Calculated properties

1. Be3Zn3S4Te2 (P3m1): DFT-PBEsol calculated VBM–CBM gap 1.36 eV
2. niobium ditelluride (P-6m2), uniaxially strained by -1% along [1-100]: r2SCAN+D3(BJ)-ATM calculated VBM–CBM gap 0.00 eV; vs experiment: unstrained NbTe2 (phase not stated): band gap 0 eV (metallic, no gap)
3. Ti2AlC MAX phase, uniaxially strained by -2% along [1-100]: DFT-HSE06 calculated VBM–CBM gap 0.00 eV; vs experiment: unstrained Ti2AlC (MAX phase, P63/mmc): band gap 0 eV (a metal, no gap)
4. ordered Hf0.75Zr0.25S1.75Se0.25 (P3m1): DFT (LDA) calculated VBM–CBM gap 0.39 eV
5. InAl2NAs2 (P3m1): DFT-HSE06 calculated VBM–CBM gap 0.00 eV
6. Ti5Co2 (C2/c), uniaxially strained by -2% along [010]: HSE12s calculated VBM–CBM gap 0.00 eV
7. Ti5Ru6Al (Immm): HSE12 calculated VBM–CBM gap 0.00 eV
8. CCl3F3Ge (C2/m), uniaxially strained by +2% along [100]: GW (G₀W₀@r2SCAN) calculated VBM–CBM gap 8.79 eV
9. YScTi2V2Ir4 (C222), (001)-plane biaxial strain: -1.5%: DFT (LDA) calculated VBM–CBM gap 0.00 eV
10. ZrGeTe4 (Cmc2_1), at a pressure of 1.5 GPa: OFR2 calculated VBM–CBM gap 0.30 eV; vs experiment: ZrGeTe4 (Cmc21): optical gap 0.5 eV (roughly, an indirect gap, at room temperature, from a Tauc plot, on bulk flakes)
11. Ag4Au5Zn (P2/m): DFT-HSE06 calculated VBM–CBM gap 0.00 eV
12. 6H-Ba4Ta2O9 (P6_3/m), uniaxially strained by -2.4% along [1-100]: TASK calculated VBM–CBM gap 5.45 eV
13. Ba4O2TeSe (Amm2): DFT (LDA) calculated VBM–CBM gap 1.42 eV
14. WSe3O12 (C2), -2% uniaxial strain along [001]: DFT-HSE06 calculated VBM–CBM gap 1.73 eV
15. arsenic trichloride (P2_1/c), at a pressure of 8 GPa: GW (G₀W₀@r2SCAN) calculated VBM–CBM gap 4.20 eV
16. RhSnTe (P2_1/c): sX-LDA calculated VBM–CBM gap 0.24 eV